Hf2NbAl in Cmcm by DFT (r2SCAN) => magnetic moment 0.00 μB per atom
YMn4B4 in P2/c by DFT (r2SCAN) => theoretical band gap 0.00 eV
TlBa2Cr2F11 in I4/mmm, (103) surface by r2SCAN+U => surface energy 0.41 J/m²
Ag2HgGeSe3S in P1 by r2SCAN+rVV10, harmonic => lowest optical phonon at Γ (negative if imaginary) by r2SCAN 28 cm⁻¹, highest phonon at Γ without the LO shift by r2SCAN 359 cm⁻¹, lowest phonon among the waves that double the cell (negative if imaginary) by r2SCAN 23 cm⁻¹, most imaginary phonon (negative, or 0 if there is none) by r2SCAN 0 cm⁻¹, top of the phonon spectrum by r2SCAN 375 cm⁻¹, mean phonon frequency by r2SCAN 136 cm⁻¹
InGaAsP (11-20) in R3m by DFT (r2SCAN) => ionization energy 5.29 eV
AgSn2Te3 in P-3m1 by DFT (r2SCAN) => magnetic moment 0.00 μB per atom
YZr4O9 (1-11) in P1 by DFT (r2SCAN) (remark: may be polar) => surface energy 1.10 J/m²
ZnSn2O5 in Cmcm, reaction: release_O2 by the RPA on a reaction (on r2SCAN's orbitals, with some energies from r2SCAN) (remark: from its rivals) => energy to give off O2 by the RPA 5.86 eV per molecule
Na8Si7O18 in R-3m by DFT (r2SCAN) => magnetic moment 0.00 μB per atom
Ag2HgGeSe4 in I-42m by DFT (r2SCAN) => formation energy -0.25 eV per atom
MoFeP in Pnma by DFT (r2SCAN) => formation energy -0.46 eV per atom
GaGeO3 in P-31m by G0W0 with the Bethe-Salpeter equation (from r2SCAN) => theoretical optical gap by G0W0 and the Bethe-Salpeter equation 4.48 eV, energy of the lowest direct exciton by G0W0 and the Bethe-Salpeter equation 4.55 eV, theoretical binding energy of the exciton that the optical gap counts 0.28 eV
Fe3Ir4 in C2/m by DFT (r2SCAN) => shear modulus 136 GPa, Young's modulus 347 GPa
HfNb6Mo2 (10-1) in C2/m by DFT (r2SCAN) => surface energy 2.38 J/m²
Ca4ZnO5 in I4 by r2SCANh => magnetic moment 0.00 μB per atom
SmCuP2 in I4/mmm by DFT (r2SCAN) => volume 17.6 Å³ per atom; vs lab value: volume = 17.90 Å³/atom (diffraction)
MgMn2S4 in I41/amd, (001) surface by DFT (r2SCAN) (remark: may be polar) => surface energy 0.48 J/m²
Y3Ni6Ga2 in Im-3m by PBEsol+DMFT at 600 K with a fixed double counting, paramagnetic => paramagnet's gap by DMFT 0.0 eV, mass enhancement by DMFT 1.16, electronic heat capacity coefficient γ by DMFT, per formula unit 22.9 mJ/(mol K²), largest instantaneous local moment along one axis by DMFT 1.01 μB, paramagnet's largest lasting local moment along one axis by DMFT 0.04 μB
Li2Mn(CO3)(PO4) in P-1 by PBEsol+DMFT at 600 K => share of one kind of magnetic ion in the states at the poorer edge of the gap by DMFT 56 %
Cs6OCl4 in R-3c by hybrid DFT (HSE06) => Young's modulus in HSE06 16 GPa, shear modulus in HSE06 6 GPa, bulk modulus in HSE06 11 GPa, Young's modulus over density 4.47 GPa cm³/g
thallium bismuth telluride in R-3m by AFQMC on cohesion (against r2SCAN+rVV10) => correction by AFQMC to the cohesive energy -0.04 eV per atom
MnRu3 in P63/mmc by r2SCAN+DMFT at 600 K with a fixed double counting => magnetic ions' share of the states at the poorer edge of the gap by DMFT, taken as 0 if there is no gap or a wide band sets it 0.00 %, mean lasting moment of the Mn atoms by DMFT 0.75 μB
KCuSe2 in Pmmm by r2SCAN+rVV10 => density 4.09 g/cm³, energy above competing phases 57 meV/atom, cohesive energy 3.26 eV/atom, states at Fermi level 0.23 per eV per atom
Li2SrCl4 in I-4 by DFT (r2SCAN) => volume 23.2 Å³ per atom